Crystal	Space group	System	experimental value	Functional	Remark	Result
6R-TaS2	-	-2.4% uniaxial strain along [1-100]	-	rev-vdW-DF2	-	density of states within about 0.2 eV of the Fermi level 0.563 states/eV per atom; energy relative to the unstrained cell 6.466 meV/atom; uniaxial stress, positive in tension -4.426 GPa
trigonal Ba3ScMn2O9	P-3m1	-	-	DFT (PBEsol)	-	formation energy -2.60 eV per atom
monoclinic ordered HfSSe0.5Te0.5	P21/m	on the lattice of Pt2S2SeTe	-	HSE06 hybrid DFT	-	calculated band gap 0.00 eV
tetragonal RuNiSi	P4/nmm	-	-	optB88-vdW	doubtful: it includes the strain energy of another functional's geometry	formation energy -0.33 eV per atom
rhombohedral Pb3CdS4	R-3m	-	-	DFT (PBEsol)	-	bulk modulus 65 GPa
Ca2Cu2ZnO2S2	I4/mmm	-	-	DFT (PBEsol)	-	bulk modulus 97 GPa
rhombohedral KHgN3O6	R3	-	-	BEEF-vdW	-	volume 16.0 Å³ per atom
YMn3Al3GaO12	R-3	spins parallel	-	AM05	-	calculated band gap 1.90 eV
monoclinic MgTl2SiTeSe3	Cm	-	-	HSE06 hybrid DFT	doubtful: it includes the strain energy of another functional's geometry	formation energy -0.67 eV per atom
Rb2FeSe2O6	R-3m	on the lattice of K2FeSe2O6	-	DFT (PBEsol)	-	shear modulus (Hill average) 29.08 GPa; Young's modulus (Hill average) 77.39 GPa; elastic constant C11 141.9 GPa; elastic constant C12 61.15 GPa; elastic constant C13 41.76 GPa; elastic constant C33 118.5 GPa
tetragonal Zn2HfSe4	I-42m	-	-	GW (G0W0 from HSE06)	-	calculated smallest direct gap 3.219 eV
monoclinic Mg3Sc2Co2	C2/m	-2.4% uniaxial strain along [001]	-	DFT (PBEsol)	-	volume 17.9 Å³ per atom
triclinic PtSCl2	P-1	-1.2% biaxial strain in the (100) plane	-	rev-vdW-DF2	-	volume 22.3 Å³ per atom
tetragonal FeIr2Zn	P4/mmm	-	-	vdW-DF-cx	not the ground state	density of states within about 0.2 eV of the Fermi level 0.916 states/eV per atom; mean Fermi velocity 3.795 10⁵ m/s; spin polarisation near the Fermi level 20.43 %; largest spin moment on one atom 1.713 μB
trigonal Sr2MgTe3	P-3m1	-	-	DFT-LDA	-	mean electron effective mass 0.35 electron masses
trigonal SrPbZn2O2S2	P3m1	+1.2% uniaxial strain along [11-20]	-	rev-vdW-DF2	-	median energy of the optical transitions 5.422 eV; energy relative to the unstrained cell 0.630 meV/atom; uniaxial stress, positive in tension 0.926 GPa
Ga4Al3PAs6	R3m	-	-	r2SCAN meta-GGA	-	mean electron effective mass 0.09 electron masses
rhombohedral Zn2Pb3S3Se2	R-3m	-	-	PET-OMat-S (machine-learned potential)	-	lowest optical phonon at the zone centre (negative if imaginary) -58.45 cm⁻¹
tetragonal Co3Ni2	P4/mmm	-	-	PBEsol+SOC	-	density of states within about 0.2 eV of the Fermi level 1.139 states/eV per atom; largest spin moment on one atom 1.700 μB; largest orbital moment on one atom, in size 0.087 μB
orthorhombic YTaN2O	Fmmm	-	YTaN2O (alloy, Pnma): band gap = 2.1 eV (diffuse reflectance)	DD-r2SCANH	-	calculated band gap 1.67 eV
hexagonal Ti3AlC2	P63/mmc	-3% biaxial strain in the (11-20) plane, other dimensions held	-	DFT (PBEsol)	-	density of states within about 0.4 eV of the Fermi level 0.309 states/eV per atom; energy relative to the unstrained cell 31.26 meV/atom; mean in-plane stress, positive in tension -14.40 GPa
monoclinic FeZn6Ga6	C2/m	-	-	DFT (PBEsol)	-	net magnetic moment 0.05 μB per atom
orthorhombic CsErCdTe3	Cmcm	+1.5% uniaxial strain along [001], other dimensions held	-	r2SCAN meta-GGA	-	net magnetic moment 0.50 μB per atom
trigonal Fe3Co4Si2	P-3m1	-	-	DFT-LDA	doubtful: it includes the strain energy of another functional's geometry	formation energy -0.34 eV per atom
C6H6N2O4S	Cc	+0.75% shear strain between [001] and [010]	-	rVV10	doubtful	hole mass (harmonic mean over directions) 3.092 m_e
monoclinic ordered Zr0.5Hf0.5PdSi2	Pm	-	-	PET-OMAD-S (machine-learned potential)	-	lowest optical phonon at the zone centre (negative if imaginary) 72.39 cm⁻¹
BaMg2P2O8	P-3	-	-	SevenNet-0 (machine-learned potential)	-	lowest optical phonon at the zone centre (negative if imaginary) 73.27 cm⁻¹
monoclinic Ca3Tl4Al2	C2/m	-	-	r2SCAN meta-GGA	-	volume 26.4 Å³ per atom
cubic Fe13Ge3	Pm-3m	+3% uniaxial strain along [111]	-	HSE06 hybrid DFT	-	calculated band gap 0.00 eV
orthorhombic InGaNAs	Pmm2	-	-	PET-OMAD-S (machine-learned potential)	without LO-TO splitting	highest zone-center phonon frequency 515 cm⁻¹
Al6N4PAs	P3m1	-	-	optB88-vdW	-	density of states within about 0.4 eV of the Fermi level 0.097 states/eV per atom
trigonal In4NP2As	P3m1	-	-	GFN1-xTB (tight binding)	-	lowest optical phonon at the zone centre (negative if imaginary) 20.26 cm⁻¹